First-principles data

* UAu$_{2}$ in P6/mmm, hexagonal: DFT (PBEsol) (remark: not the ground state) lattice constant a 4.791 Å, lattice constant c 2.931 Å, density 18.01 g/cm³, mean distance to the nearest neighbour 2.821 Å, shortest distance between two atoms 2.766 Å; vs measured: a = 4.756, c = 3.11 Å (diffraction)
* Ti$_{4}$VGe$_{3}$ in C2/c, monoclinic, substitutional Mn on the vanadium site, site fraction 1/4: r2SCAN+rVV10 density of states within about 0.4 eV of the Fermi level 0.749 states/eV per atom